{"compound": "YSb3S6", "space_group": "Pmn21, no. 31", "method": "DFT (r2SCAN)", "compression modulus [GPa]": 23}
{"compound": "VSbO4(100)", "space_group": "I41/amd, no. 141", "method": "r2SCAN+rVV10", "remark": "perhaps lowered by a distortion", "surface formation energy [J/m²]": 0.25}
{"compound": "BiLaO4", "space_group": "C2/c, no. 15", "method": "DFT (r2SCAN)", "largest eigenvalue of κ_lat (r2SCAN, phonon BTE, T = 300 K) [W/mK]": 5.46}
{"compound": "La2BaO4", "space_group": "Fd-3m, no. 227", "method": "DFT (r2SCAN)", "static ε_r": 18.3}
{"compound": "BC20BrF14", "space_group": "P-1, no. 2", "method": "r2SCAN+D4", "magnetization M [μB per atom]": 0.00}
{"compound": "AlGa2OsTcGe(10-1)", "space_group": "C2, no. 5", "method": "DFT (r2SCAN)", "surface formation energy [J/m²]": 1.88}
{"compound": "PbCa2Ge2SiO9", "space_group": "P-1, no. 2", "method": "DFT (r2SCAN)", "volume per atom [Å3/atom]": 13.8}
{"compound": "G-phase Al12Mn", "method": "DFT (r2SCAN)", "mass density [g/cm3]": 3.03, "formation energy ΔE_cp relative to the most competing phases [meV per atom]": 3, "cohesive energy per atom [eV/atom]": 3.63, "DOS at the Fermi level [per eV per atom]": 0.29}
{"compound": "PbC2NH8I2Br", "space_group": "P1", "method": "HSE06 with spin-orbit coupling", "coefficient of the k-linear term in the conduction-band-edge spin splitting calculated with HSE06 [eV Å]": 2.15, "overall proportion of CBM spin polarization along one axis from HSE06 [%]": 50, "HSE06 lowest direct band gap minus fundamental band gap, both including spin–orbit coupling [eV]": 0.01, "overall proportion of VBM spin polarization along one axis from HSE06 [%]": 73, "HSE06 VBM valley splitting [meV]": 0.000, "proportion of Rashba-type spin texture at the CB edge calculated with HSE06 [%]": 52}
{"compound": "W2LiO4Br5(100)", "space_group": "P-1, no. 2", "method": "r2SCAN+rVV10", "surface formation energy [J/m²]": 0.10}
{"compound": "Zr2CN", "space_group": "P63/mmc, no. 194", "method": "DFT (PBEsol)", "volume per atom [Å3/atom]": 12.3}
{"compound": "TiTlS2(0001)", "space_group": "P63/mmc, no. 194", "method": "DFT (r2SCAN)", "WF [eV]": 2.71}
{"compound": "Nb2CaO6(10-11)", "space_group": "P-3, no. 147", "method": "DFT (r2SCAN)", "surface formation energy [J/m²]": 0.67}
{"compound": "BaS8", "space_group": "C2", "method": "DFT (r2SCAN)", "shear modulus G [GPa]": 7, "modulus of elasticity [GPa]": 18}
{"compound": "SnCdAg2Te4", "space_group": "I-4, no. 82", "method": "hybrid DFT (HSE06)", "calculated E_g^dir [eV]": 0.75}
{"compound": "Ti5C4H", "space_group": "C2/m, no. 12", "method": "DFT (r2SCAN)", "shear modulus G [GPa]": 164, "modulus of elasticity [GPa]": 393}
{"compound": "PbSn2Te3", "space_group": "Cmc21", "method": "r2SCAN+rVV10", "compression modulus [GPa]": 25}
{"compound": "NbKSe2", "space_group": "P63/mmc, no. 194", "method": "r2SCAN+rVV10", "volume per atom [Å3/atom]": 22.5, "measured": "volume 22.34 Å³/atom (diffraction)"}
{"compound": "AlPtTa", "space_group": "P63/mmc, no. 194", "method": "hybrid DFT (HSE06)", "formation energy per atom [eV/atom]": -0.75}
{"compound": "Nb3C", "space_group": "Pmmn", "method": "DFT (r2SCAN)", "volume per atom [Å3/atom]": 15.3}
{"compound": "GeTe", "space_group": "P63mc", "system": "no spin", "method": "r2SCAN+rVV10", "mass density [g/cm3]": 5.69, "cohesive energy per atom [eV/atom]": 3.28, "DOS at the Fermi level [per eV per atom]": 0.07, "measured": "GeTe (R3m): density 6.19 g/cm³ (298 K), cohesive energy 589 kJ/mol (heats of formation)"}
{"compound": "Ni4ZnO6", "space_group": "Cmcm, no. 63", "method": "DFT (r2SCAN)", "magnetization M [μB per atom]": 0.00}
{"compound": "Bi3SnLi", "space_group": "R-3m, no. 166", "method": "r2SCAN+rVV10", "shear modulus G [GPa]": 20, "modulus of elasticity [GPa]": 50}
{"compound": "ScGeTe3", "space_group": "R-3, no. 148", "method": "DFT (r2SCAN)", "magnetization M [μB per atom]": 0.00}